DFT results

GFN1-xTB (tight binding) gives Pb3SnSe4 in #166 (-3% biaxial (0001) strain at constant perpendicular cell length) a lowest optical phonon at the zone centre (negative if imaginary) of 53.50 cm⁻¹.
DFT-HSE06 gives LaPd in #63 (remark: without LO-TO splitting) a highest zone-center phonon of 122 cm⁻¹.
DFT-PBEsol predicts that NbRuIrCo in Pmmm (at 6 GPa) has a volume of 13.3 Å³ per atom.
Hartree-Fock gives Cd4SSe3 in Pmn21 a volume of 30.3 Å³ per atom.
HISS gives CrGe4 in #229 (remark: without LO-TO splitting) a highest zone-center phonon of 328 cm⁻¹.
HISS+SOC predicts that CaB2SnO6 in #167 has a calculated band gap of 7.15 eV.
PET-MAD-S 1.6 (machine-learned potential) predicts that Al4NPAs2 in #111 (under biaxial strain of +1% in the (001) plane) has an energy relative to the unstrained cell of 1.710 meV/atom and a mean in-plane stress, positive in tension of 1.461 GPa.
HSE03+SOC predicts that Ca2HfZrSbP3 in Pm (-0.5% biaxial strain in the (001) plane) has a volume of 22.6 Å³ per atom.
PET-MAD-S 1.6 (machine-learned potential) gives ZrVWSi6 in #42 (remark: without LO-TO splitting) a highest zone-center phonon of 404 cm⁻¹.
HSE06+BSE predicts that PbTaNbO6 in #8 has a binding energy of the lowest direct exciton of 0.561 eV, an energy of the lowest bright exciton of 3.603 eV and a refractive index at 589 nm with excitons of 2.256.
DFT-r2SCAN gives HfRuTe in #216 (remark: doubtful: two programs disagree under PBEsol) a calculated band gap of 0.48 eV.
r²SCAN+SOC predicts that Ag5Cu in #164 has a density of states within about 0.2 eV of the Fermi level of 0.260 states/eV per atom.
rev-vdW-DF2 gives Al2SSe2 in Imm2 (remark: without LO-TO splitting) a highest zone-center phonon of 472 cm⁻¹.
LC-ωPBE predicts that KPbIrH6 in #216 has a volume of 12.5 Å³ per atom.
In the lab, ScPd2Sn (Fm-3m) shows a volume of 17.19 Å³/atom (diffraction). DFT-r2SCAN gives full-Heusler ScPd2Sn a volume of 17.5 Å³ per atom.
PET-MAD-S 1.6 (machine-learned potential) predicts that Ag2CdZrS4 in #121 (under biaxial strain of -1.5% in the (100) plane) has a volume of 24.4 Å³ per atom.